DFT results

Compound & Space group & System & Method & Remark & Result & measured \\
\hline
BaZrAs2O8 & C2/m & Y substituting for Ba, 1 in 4 & r2SCAN & doubtful: the moment doesn't fit the electron count, so bands are partly filled on this k-mesh & net spin magnetisation per cell 0.630 μ_B; highest spin magnetic moment among all atomic sites 0.060 μ_B & - \\
MnIrCoGe & F-43m & - & rVV10 & doubtful: it includes the strain energy of another functional's geometry & enthalpy of formation -0.13 eV/atom & - \\
Sc$_{4}$Au$_{3}$Sn & R$\bar{3}$m & (10$\bar{1}$0) slab, 4.2 Å film & r2SCAN & - & surface energy γ 1.28 J/m² & - \\
PtGeSb & P2$_{1}$/c & (001) slab, 11.7 Å film & HSE06 & doubtful: it includes the strain energy of another functional's geometry & surface energy γ 0.97 J/m² & - \\
SrNiCuGa & R3m & - & r2SCAN+rVV10 & - & mean density of states in a window of roughly ±0.4 eV centred on E$_{F}$ 0.506 states/eV per atom & - \\
AlSb & - & Fe$_{\mathrm{Al}}$, 1 in 27 & r2SCAN+rVV10 & doubtful & theoretical widest band gap in the vicinity of the Fermi level 0.500 eV & undoped AlSb (F-43m): band gap 1.6 eV \\
I & Cmcm & neutral I$_{\mathrm{i}}$, 32-atom cell, from the pure elements & LDA & doubtful: it includes the strain energy of another functional's geometry & E$_{f}$ 0.78 eV & - \\
FeCoNi4 & Pmm2 & neutral H interstitial, 36-atom cell & PBEsol & - & mean density of states in a window of roughly ±0.4 eV centred on E$_{F}$ 1.095 states/eV per atom; spin polarization ratio near the Fermi energy -55.40 %; net spin magnetisation per cell 40.29 μ_B; highest spin magnetic moment among all atomic sites 2.658 μ_B & - \\
Sc$_{3}$Ta$_{2}$NbC$_{6}$ & C2/m & (010) slab, 14.3 Å film & r2SCAN+SOC & - & theoretical band gap E$_{g}$ 0.00 eV & - \\
LaBiO2Se & P21/m & (010) surface, 4.1 Å film & HSEsol+SOC & - & theoretical band gap E$_{g}$ 2.97 eV & - \\
La$_{2}$PbI$_{2}$ & P$\bar{3}$m1 & 2D slab, 3 layers & r2SCAN+D3(BJ) & - & electron affinity (EA) 4.06 eV & - \\
AuSnSbTe$_{3}$ & P2$_{1}$/m & (010) slab, 8.6 Å film & mTASK & - & electron affinity (EA) 3.55 eV & - \\
Sr$_{2}$ScBiO$_{6}$ & R$\bar{3}$ & - & MACE-MPA-0 (machine-learned potential) & - & enthalpy of formation -2.58 eV/atom & - \\
wurtzite-stannite Cu2CdGeS4 & Pmn21 & Bi substituting for Ge, 1 in 4 & r2SCAN & - & lattice parameter along the a axis 7.758 Å; lattice constant b 6.627 Å; c lattice constant 6.368 Å; average of the 4 shortest interatomic distances from the doping site 2.622 Å; lattice volume change on a per-atom basis 3.415 % & - \\
CdSnSCl₂ & Cmcm & - & r2SCAN+rVV10 & - & harmonic mean of the directional hole effective masses 1.584 m0 & - \\
WCuAl & P3$_{1}$12 & - & r2SCAN+SOC & - & mean density of states in a window of roughly ±0.2 eV centred on E$_{F}$ 0.549 states/eV per atom & - \\